Calculated properties

In experiments on Mg0.25Zn0.75O (alloy, wurtzite, P63mc), the band gap is 3.8 eV (film, 300 K, optical absorption). tetragonal Mg1 O4 Zn3 (space group I-42m, #121) (+0.5% strain applied along the [100] axis) was studied in DFT-LDA, where its calculated smallest direct gap equals 1.442 eV. tetragonal Li2 O4 Sb1 Tl1 (space group I-42m, #121) (same cell size and shape as Li2TlAsO4) was studied in HISS+SOC, where its calculated smallest direct gap equals 3.493 eV. Measurements on SnO2 (P42/mnm) find a band gap of 3.5 eV (n-type electrode). rutile SnO2 (+0.75% biaxial strain parallel to (100)) was studied in HSE06 hybrid DFT, where its calculated smallest direct gap equals 2.836 eV, its energy relative to the unstrained cell equals 1.272 meV/atom and its mean in-plane stress, positive in tension equals 2.248 GPa. Within HSE06 hybrid DFT, trigonal Ag3 Cs1 Se2 (space group P-3m1, #164) is found to have a calculated smallest direct gap of 3.102 eV.